{"formula": "ErCl3", "sg": "P42/mnm", "xc": "r²SCAN+rVV10", "volume [Å^3/atom]": 27.8}
{"formula": "orthorhombic Lu2Ge2O7", "sg": "Fdd2", "xc": "r²SCANh", "volume [Å^3/atom]": 13.3, "measured": "Lu2Ge2O7 (P41212): volume = 12.43 Å³/atom (diffraction)"}
{"formula": "Sc4Si3Se", "sg": "Cmcm", "xc": "r2SCAN", "volume [Å^3/atom]": 18.6}
{"formula": "trigonal Sb2As", "sg": "P-3m1", "xc": "r²SCAN+rVV10", "volume [Å^3/atom]": 25.7}
{"formula": "tetragonal SiTe4", "sg": "P-4", "xc": "r²SCAN+rVV10", "volume [Å^3/atom]": 34.2}
{"formula": "monoclinic Tl2CuAuGe2Te6", "sg": "C2/c", "xc": "r2SCAN", "volume [Å^3/atom]": 32.9}
{"formula": "chalcopyrite AgGaS2", "sg": "I-42d", "xc": "r2SCAN", "volume [Å^3/atom]": 21.5, "measured": "volume = 21.30 Å³/atom (diffraction)"}
{"formula": "rhombohedral La3SnO6", "sg": "R-3", "xc": "r2SCAN", "volume [Å^3/atom]": 17.5}
{"formula": "tetragonal NbVO5", "sg": "P4/nmm", "xc": "r2SCAN", "volume [Å^3/atom]": 13.3}
{"formula": "orthorhombic Tc3O8", "sg": "Cmmm", "xc": "r2SCAN", "volume [Å^3/atom]": 12.8}
{"formula": "HgCdI4", "sg": "I-4", "xc": "r2SCAN", "volume [Å^3/atom]": 43.4}
{"formula": "cubic Be4Se3S", "sg": "P-43m", "xc": "HSE06", "volume [Å^3/atom]": 16.3}